Simulation summary

SCAN gives a freestanding sheet of HfZrSeS2O3 (remark: doubtful) an ionization energy of 5.60 eV.

PBE+D3(BJ) predicts that a freestanding sheet of 6H-PbI2 (thickness of 3 layers) has an ionization energy of 6.17 eV.

HSE06@PBE predicts that a (111)-oriented surface of cubic Cs2TeCl6 (Fm-3m, no. 225) (slab thickness = 11.6 Å) has an ionization energy of 6.44 eV.

DFT-PBEsol gives the (110) surface of half-Heusler YAuSn (F-43m) (4.7 Å film) an ionization energy of 3.91 eV.

DFT (LDA) gives a (001)-oriented film of aluminum nitride (AlN) (ca. 10 Å thick, outermost aluminum exchanged for scandium) an ionization energy of 2.89 eV.

DFT-r2SCAN gives a freestanding sheet of orthorhombic ordered GeS0.5Se0.5 (Pmc2_1, no. 26) (thickness of 2 layers) an ionization energy of 4.92 eV. Experiment gives GeS0.5Se0.5 (alloy, Pnma) an ionisation energy of 5.6 eV (XPS).

DFT-PBEsol gives a (0001)-oriented surface of 4H-Ge (13.1 Å thick hydrogen-passivated film) an ionization energy of 4.32 eV.

DFT-PBE gives a (100)-oriented surface of tetragonal strontium titanium tin oxide (Sr2TiSnO6) (I4/m, no. 87) (slab thickness = 11.3 Å) an ionization energy of 6.19 eV.